| Compound | Symmetry | Case | Functional | Remark | Result | observed |
|---|---|---|---|---|---|---|
| cubic perovskite silver niobate | - | - | PBEsol | - | calculated smallest direct gap 1.556 eV | AgNbO3 (Pbcm): band gap 2.8 eV (polycrystal, UV-vis absorption) |
| hexagonal zirconium nitride | P63/mmc, hexagonal | +1.5% isotropic strain within the (0001) plane | PET-OMAD-S (machine-learned potential) | without LO-TO splitting | ω_max(Γ) 631 cm⁻¹ | - |
| monoclinic LaTaO4 | P21/c | - | PBEsol | doubtful: it includes the strain energy of another functional's geometry | ΔHf -3.4 eV atom⁻¹ | - |
| orthorhombic ZnNiZr2Ge2 | Immm, orthorhombic | - | PBEsol | - | maximum first-shell bond length around nickel 2.987 Å | - |
| nickel | - | ferromagnetic (001) planes stacked antiferromagnetically | PBEsol | - | density 9.450 g/cc; average nearest-neighbour interatomic distance 2.442 Å | Ni (Fm-3m): density 8.9 g/cm³ (fibre) |
| tetragonal Sn4Li2HfCa | P4/mmm, tetragonal | - | rev-vdW-DF2 | - | softest optical mode frequency at q = 0 (negative if unstable) 49.84 cm⁻¹ | - |
| rhombohedral SnGeSi3 | R3m, rhombohedral | - | LDA | - | atomic volume 22 Å^3/atom | - |
| monoclinic GaB4P5 | Cm, monoclinic | - | GFN1-xTB (tight binding) | doubtful | CBM effective mass 0.50 m0 | - |